Calculated properties

Q: What does r2SCAN+rVV10 give for Ba2KSbO [P4/mmm]?
A: The ΔEf is -1.76 eV/atom.

Q: What does DFT-r2SCAN give for CoRbO2 [I-42d]?
A: The volume per atom is 15.9 Å3/atom.

Task: estimate the r2SCAN+U result for MoCr3O6 [R-3].
Answer: density 5.64 g/cc and energy above the convex hull of competing phases 5 meV per atom

Q: What does DFT-r2SCAN give for GaNi2Co3Mn2 [P4mm]?
A: The ΔEf is -0.20 eV/atom.

Task: estimate the DFT-r2SCAN result for Mn2SrAs2 [P-3m1].
Answer: volume per atom 23.2 Å3/atom

Task: estimate the DFT-PBE result for Ba2(BO3)I [P-421m].
Answer: total magnetic moment per atom 0.00 μB/atom

Q: What does DFT-r2SCAN give for FeBaN2 [I-42d]?
A: The in-plane strain for the best match to the Fe(001) substrate without symmetry breaking is 1.7 %, the minimum coincidence cell area A_min on Fe(001) (misfit ≤ 2%) is 33 Å², the lattice mismatch strain with Fe(001) for the best simple match that retains symmetry is 1.7 % and the strain ε at the optimal simple lattice match with Fe(001) is 1.7 %.

Q: What does r2SCAN+U+rVV10 give for MnCs2Cl6 [Fm-3m]?
A: The total magnetic moment per atom is 0.00 μB/atom.

Task: estimate the r2SCAN+rVV10 result for anti-Ruddlesden-Popper Ba4Sb2O [I4/mmm].
Answer: in-plane strain for the best match to the Si(001) substrate without symmetry breaking 3.6 %, minimum coincidence cell area A_min on Si(001) (misfit ≤ 2%) 133 Å² and strain ε at the optimal simple lattice match with Si(001) 3.6 %

Task: estimate the DFT-r2SCAN result for NaFeO2 [I-42d].
Answer: volume per atom 13.3 Å3/atom
In the lab, NaFeO2 (Pna21) shows a volume of 13.60 Å³/atom (diffraction).

Task: estimate the DFT-r2SCAN result for Mn2RuTlTe [P4/nmm].
Answer: maximum on-site magnetic moment 3.69 μ_B, saturation magnetization 0.00 T, magnitude of the spin polarisation of the Fermi-level density of states 0.0 % and lowest energy among non-FM spin configurations, referenced to FM -235 meV per magnetic atom

Q: What does DFT-r2SCAN give for Heusler Ni2MnSb [Fm-3m]?
A: The in-plane strain for the best match to the Si(001) substrate without symmetry breaking is 9.7 %, the minimum coincidence cell area A_min on Si(001) (misfit ≤ 2%) is 74 Å², the lattice mismatch strain with Si(001) for the best simple match that retains symmetry is 9.7 % and the strain ε at the optimal simple lattice match with Si(001) is 9.7 %.

Task: estimate the DFT-r2SCAN result for NiCoHf [I4mm].
Answer: computed electronic band gap 0.00 eV

Task: estimate the DFT-r2SCAN result for Heusler AlMnNi2.
Answer: lattice mismatch strain with Ge(001) for the best simple match that retains symmetry 1.6 %

Q: What does DFT-r2SCAN give for SrLi2F4 [I422]?
A: The total magnetic moment per atom is 0.00 μB/atom.

Q: What does DFT-r2SCAN give for Mn6Co4Ga2Al3 [I4/mmm] (remark: the magnetic order is undecided)?
A: The maximum on-site magnetic moment is 3.79 μ_B, the saturation magnetization is 0.25 T, the magnitude of the spin polarisation of the Fermi-level density of states is 2 % and the lowest energy among non-FM spin configurations, referenced to FM is -138 meV per magnetic atom.

Task: estimate the r2SCAN+rVV10 result for anti-Ruddlesden-Popper Ca4Sb2O.
Answer: in-plane strain for the best match to the Si(001) substrate without symmetry breaking 16.4 %, minimum coincidence cell area A_min on Si(001) (misfit ≤ 2%) 148 Å² and strain ε at the optimal simple lattice match with Si(001) 16.4 %

Task: estimate the r2SCAN+U result for MnLiO2 [I41/amd].
Answer: maximum on-site magnetic moment 3.45 μ_B, saturation magnetization 0.00 T, magnitude of the spin polarisation of the Fermi-level density of states 0.0 % and lowest energy among non-FM spin configurations, referenced to FM -10 meV per magnetic atom
In the lab, MnLiO2 (Pmmn) shows an ordered moment of 3.69 μB (for Mn, at 11 K, by neutron diffraction, on a powder).

Task: estimate the DFT-PBEsol result for CsCl-type RuSc.
Answer: total magnetic moment per atom 0.00 μB/atom

Q: What does DFT-r2SCAN give for Co2FeMn [Fm-3m]?
A: The volume per atom is 11.5 Å3/atom.

Q: What does DFT-r2SCAN give for BaMgGeO4 [I-4]?
A: The clamped-ion dielectric permittivity ε(∞) is 2.91, the frequency of the lowest-lying optic mode at the zone centre is 117 cm^-1 and the highest Γ-point phonon frequency including LO–TO splitting is 830 cm^-1.

Q: What does DFT-r2SCAN give for B2 FeTi (partner: sapphire(0001))?
A: The W_adh with a sapphire (0001) substrate from r²SCAN is 2.65 J m⁻².

Q: What does DFT-r2SCAN give for ReHf [Pm-3m]?
A: The density is 17.45 g/cc, the atomisation energy per atom is 7.29 eV/atom and the Fermi-level density of states is 0.66 per eV per atom.

Q: What does DFT-r2SCAN give for Ba2Co2O5 [P4/mmm]?
A: The density is 6.27 g/cc, the atomisation energy per atom is 5.05 eV/atom and the Fermi-level density of states is 0.20 per eV per atom.